Computed values

AlNi2Pt2 in C2/m was studied in EAM (force field), where its G_H equals 48.32 GPa, its modulus of elasticity (Hill average) equals 133.0 GPa, its Voigt-Reuss-Hill Poisson ratio ν_VRH equals 0.377, its isotropic aggregate V_P equals 4.266 km/s, its transverse sound velocity v_t of the polycrystalline aggregate equals 1.898 km/s and its Debye temperature from elastic constants equals 269.6 K.
Within r²SCAN, monoclinic NiO4W ((001) in-plane biaxial strain of +2%) (remark: not the ground state) is found to have a frequency of the lowest Γ-point optical mode (negative values denote imaginary frequencies) of 90.82 1/cm.
When BNi (Cmcm) is measured, the volume is 8.02 Å³/atom (diffraction). BNi in P2_1/m was studied in r2SCAN+rVV10, where its cell volume per atom equals 8 Å3/atom.
Within vdW-DF, Br4O4Sc3V in Fmm2 is found to have a largest on-site spin moment of 1.877 μB.
LaPt4Al3 in R-3m (+0.75% biaxial strain in the (11-20) plane) was studied in r²SCAN, where its frequency of the lowest Γ-point optical mode (negative values denote imaginary frequencies) equals 65.17 1/cm.
Within r²SCAN, Bi2O6SrTi in R3 (pressure: 4 GPa) is found to have a static k value of 34.
CaSiZn2 in R-3m was studied in r²SCAN, where its D_calc equals 4.139 g/cm^3, its average nearest-neighbor distance equals 2.643 Å, its unit-cell parameter a equals 4.117 Å, its lattice parameter c equals 16.31 Å and its average Zn-site bond length (6 nearest neighbors) equals 2.668 Å.
Within r²SCAN, BaMn2Sn2 in I4/mmm ([100], [001] shear strain component = +0.75%) is found to have a frequency of the lowest Γ-point optical mode (negative values denote imaginary frequencies) of 40.80 1/cm.
MoO8V2 in Cmm2 ((001) in-plane biaxial strain of +1%) was studied in HSE12, where its calculated direct gap E_g,dir equals 2.975 eV.
CoIrV in P6_3/mmc ((0001) in-plane biaxial strain of -0.75%) was studied in MS2, where its N(E) within ~0.2 eV of E_F equals 0.659 states/eV per atom.
InMgYZn2 in I-4m2 was studied in r²SCAN, where its N(E) within ~0.2 eV of E_F equals 0.424 states/eV per atom.
Within r2SCAN+rVV10, Al4S5Se in P1 (remark: doubtful) is found to have a m_e* of 0.51 m_0.